Simulation summary

At the HSE06 hybrid DFT level, CsTa(PO₄)₂ (No. 12) shows a calculated minimum vertical gap between the valence and conduction bands of 5.27 eV.

According to HSE06 hybrid DFT, CdBeSi2N4 (I-4) has a calculated minimum vertical gap between the valence and conduction bands of 4.93 eV and a calculated band-gap energy (incl. SOC) of 4.39 eV.

According to HSE06 hybrid DFT, KSnSb (P6<sub>3</sub>mc, no. 186) has a calculated minimum vertical gap between the valence and conduction bands of 0.72 eV and a calculated band-gap energy (incl. SOC) of 0.56 eV. Experiment gives KSnSb (P63mc) an optical gap of 0.54 eV (from a Tauc plot for an indirect gap, at an unstated temperature, by diffuse reflectance).

According to r2SCAN+U+rVV10, LiV<sub>3</sub>O<sub>6</sub> (P1, no. 1) has a calculated minimum vertical gap between the valence and conduction bands of 1.02 eV.

At the HSE06 hybrid DFT level, Cu<sub>2</sub>CdGeTe<sub>3</sub>Se (Cm, no. 8) shows a calculated minimum vertical gap between the valence and conduction bands of 0.67 eV and a calculated band-gap energy (incl. SOC) of 0.48 eV.

At the r2SCANh level, spinel ZnIn2O4 (Fd-3m) shows a calculated minimum vertical gap between the valence and conduction bands of 2.82 eV, a ρ of 6.77 g cm⁻³ and a ΔE vs. competing phases of 32 meV atom⁻¹.

At the HSE06 hybrid DFT level, Cu<sub>2</sub>MgSiS<sub>4</sub> (Pmn2<sub>1</sub>, no. 31) shows a calculated minimum vertical gap between the valence and conduction bands of 3.07 eV. In the lab, it shows a band gap of 3.2 eV (powder, UV/Vis/NIR diffuse reflectance).

According to HSE06 hybrid DFT, CaHfGeO<sub>5</sub> (C2/c, no. 15) has a calculated minimum vertical gap between the valence and conduction bands of 5.62 eV and a calculated band-gap energy (incl. SOC) of 5.61 eV.